Compound  Space group  System  Method  Remark  Electron affinity χ [eV]  experiment
In$_3$PAsSb  Imm2  (010) surface, 4.4 Å film  PBE+D3(BJ)  -  3.8  -
GaN  -  (10-10) film, about 11 Å thick, with In for the outermost Ga  vdW-DF-cx  -  4.3  -
gallium monosulfide  P6$_3$mc  2D sheet, 3 layers  PBEsol+D3  -  3.9  -
Te$_8$Se  C2  (100) surface, 3.7 Å film  LDA  -  4.2  -
lithium gallium ditelluride  -  slab model of the (11$\bar{2}$0) surface, about 11 Å thick (on the ordered crystal's own axes), with Se for the outermost Te  vdW-DF-C09  -  4.4  -
alpha-dirhodium trioxide  -  (0001) surface, 9.4 Å film  revTPSS  -  4.4  -
alpha-quartz germanium(IV) oxide  P3$_1$21  (0001) surface, 5.7 Å film  GGA-PBEsol  -  6.1  -
In2NP  P3m1  (11-20) surface, 3.9 Å film  GGA-PBE  -  3.8  -
antifluorite dilithium oxide  -  (111) surface, 7.9 Å film  MS2  -  0.9  -
TiSiC$_2$  R3m  (11$\bar{2}$0) surface, 9.5 Å film  GGA-PBEsol  -  3.5  -
ZrO2  -  (010) film, about 10 Å thick, with S for the outermost O  GGA-PBE  -  4.7  -
titanium orthosilicate  Cmmm  (100) surface, 9.4 Å film  PBEsol+U  -  6.3  -
Pb$_4$SnS$_5$  R$\bar{3}$m  (11$\bar{2}$0) surface, 4.2 Å film  GGA-PBE  -  3.1  -
In3Sb3Se2STe6  -  sheet  PBEsol+D3  doubtful  4.9  -
In$_3$NPAs  P3m1  (11$\bar{2}$0) surface, 4.0 Å film  GGA-PBEsol  -  3.8  -
magnesium germanium nitride  R3m  (11$\bar{2}$0) surface, 8.0 Å film  HSE06@PBE  -  3.9  -
Bi$_2$Te$_2$S  R3m  2D sheet, 1 layer  GGA-PBEsol  doubtful  4.2  -
AlSb  F-43m  (110) surface, 19.8 Å film  r²SCAN  -  4.1  electron affinity 3.6 eV ((110) face, photoelectric threshold minus the band gap)
HfZrO4  Pc  (010) surface, 10.1 Å film  HSE06@PBE  -  2.9  -
Pt$_4$SSe$_7$  Pm  2D sheet, 1 layer  r2SCAN+D3(BJ)  doubtful  4.5  -
indium monoarsenide  -  slab model of the (110) surface, about 9 Å thick, with N for the outermost As  HSE03  doubtful: the k-mesh, or the interpolation on it, may be too coarse  5.0  -
magnesium silicon diphosphide  Pna2$_1$  (010) surface, 4.0 Å film  HSE  -  4.0  -
InSe  R3m  sheet, 1 layer  revPBE+D3(BJ)  -  4.2  InSe (layered, R3m): electron affinity 4.45 eV (few layers)
SnGeSeTe  R3m  (11$\bar{2}$0) surface, 6.3 Å film  optB88-vdW  -  4.4  -